Calculated properties

Compound  Symmetry  Case  Functional  Theoretical E<sub>g</sub>^dir [eV]  experiment
4H-ZnS  -  -  DFT-PBE  2.001  band gap = 3.85 eV (4H)
half-Heusler ScAuSn  -  -  DFT-PBEsol  1.371  -
GeSiO4  Ima2  -  HSE06@PBE  5.837  -
W<sub>2</sub>MoO<sub>9</sub>  Cmmm  -  BLYP  0.974  -
CsLiWO4  I-4  -  DFT-PBE  4.706  -
GeSc<sub>2</sub>S<sub>2</sub>Te<sub>2</sub>  I-4m2  -  DFT-PBE  0.634  -
cubic LiI  -  -  GLLB-SC  7.054  band gap = 6.4 eV
AgAu3O2  R-3m  -1.5% biaxial strain in the (0001) plane  HSE06@PBE  1.957  -